Simulation summary

orthorhombic Zr$_{2}$Pd in Fmmm / DFT (PBEsol) / volume 19.4 A^3/atom; vs measured: Zr2Pd (I4/mmm): volume = 19.87 Å³/atom (diffraction)
tetragonal PtRhB$_{2}$ in I$\bar{4}$m2, at a pressure of 3 GPa / OFR2 / volume 13.2 A^3/atom
rhombohedral TlGeI$_{3}$ in R$\bar{3}$ / r2SCAN meta-GGA / volume 44.5 A^3/atom
triclinic Hg$_{3}$GeO$_{4}$ in P1 / DFT-LDA / volume 16.6 A^3/atom
rhombohedral CaMnSi$_{2}$O$_{6}$ in R$\bar{3}$ / LC-ωPBE / volume 12.7 A^3/atom; vs measured: CaMnSi2O6 (C2/c): volume = 11.65 Å³/atom (diffraction)
SrCu2SiSe2Te2 in C2 / PET-MAD-S 1.6 (machine-learned potential) / volume 25.9 A^3/atom
cubic Nb$_{3}$Pd in Pm$\bar{3}$n / optPBE-vdW / volume 17.6 A^3/atom
orthorhombic KCuTe in Cmcm / DFT (PBEsol) / volume 40.1 A^3/atom; vs measured: KCuTe (P63/mmc): volume = 28.57 Å³/atom (diffraction)
InGaAl2Sb4 in C2/m, monoclinic / DFT (PBEsol) / volume 24.2 A^3/atom
Cu2STe in P-4m2 / DFT-LDA / volume 19.9 A^3/atom
Hf2ZnGa3 in R-3m / rev-vdW-DF2 / volume 16.5 A^3/atom
tetragonal Ca$_{2}$ZnSn in P4/mmm / HSE06 hybrid DFT / volume 27.1 A^3/atom
trigonal In$_{2}$PSb in P3m1 / r2SCAN meta-GGA / volume 30.3 A^3/atom
hexagonal NbMoPt$_{6}$ in P$\bar{6}$m2 / GAM / volume 15.8 A^3/atom
orthorhombic In$_{2}$Al$_{2}$N$_{3}$Sb in Pmm2 / DFT-LDA / volume 17.1 A^3/atom
orthorhombic Ba$_{2}$SrO$_{3}$ in Immm, -3% uniaxial deformation along [010] / DFT (PBEsol) / volume 19.1 A^3/atom